Calculated properties

| Crystal | Symmetry | System | Theory | Remark | Highest zone-center phonon [cm⁻¹] | expt. |
|---|---|---|---|---|---|---|
| anatase TiO$_2$ | - | - | PBEsol | without LO-TO splitting | 621 | highest zone-centre phonon 639 cm⁻¹ (anatase, powder, Raman) |
| Na$_3$Bi$_2$PS$_6$ | #164 | - | MACE-MPA-0 (machine-learned potential) | without LO-TO splitting | 318 | - |
| γ-SnF$_2$ | - | +1% biaxial strain in the (001) plane | PBEsol | without LO-TO splitting | 413 | - |
| rutile GeO2 | P42/mnm | at 10 GPa | PBEsol | without LO-TO splitting | 869 | GeO2 (rutile-type, P42/mnm) at ambient pressure: highest zone-centre phonon 873 cm⁻¹ (300 K, micro-Raman spectroscopy) |
| Co-Sn compound CoSn | #194 | - | PBE | without LO-TO splitting | 210 | - |
| Al2GeO5 | Pnma | - | MACE-MPA-0+D3(BJ) (machine-learned potential) | without LO-TO splitting | 1027 | - |
| Rb$_2$BiNbO$_6$ (rubidium bismuth niobium oxide) | #225 | - | PET-OMAD-S (machine-learned potential) | without LO-TO splitting | 767 | - |
| H$_4$NF-I | - | - | PBE | without LO-TO splitting | 3084 | highest zone-centre phonon 2876 cm⁻¹ (powder, Raman spectroscopy) |
| cubic Li$_2$S | - | +3.6% biaxial strain in the (110) plane, other dimensions held | PBE | without LO-TO splitting | 356 | unstrained Li2S (Fm-3m): highest zone-centre phonon 373 cm⁻¹ (powder, Raman spectroscopy) |
| YInAl2O6 | P-3m1 | - | MACE-MPA-0 (machine-learned potential) | without LO-TO splitting | 783 | - |
| ordered Hg$_{0.5}$Zn$_{0.5}$Se | #160 | - | PBE | without LO-TO splitting | 207 | - |
| InAl2 | P-3m1 | - | PBEsol | without LO-TO splitting | 266 | - |
| Ag2Cu2SeTe | P4mm | - | PBEsol | without LO-TO splitting | 166 | - |
| MoSeTe | R3m | +6.75% shear strain between [1-100] and [11-20] | PBE+D3(BJ) | without LO-TO splitting | 315 | - |
| YHF | #216 | at 12 GPa | r2SCAN | without LO-TO splitting | 1085 | - |
| ordered Cd$_{0.5}$Hg$_{0.5}$S | #160 | - | PET-OMat-S (machine-learned potential) | without LO-TO splitting | 275 | - |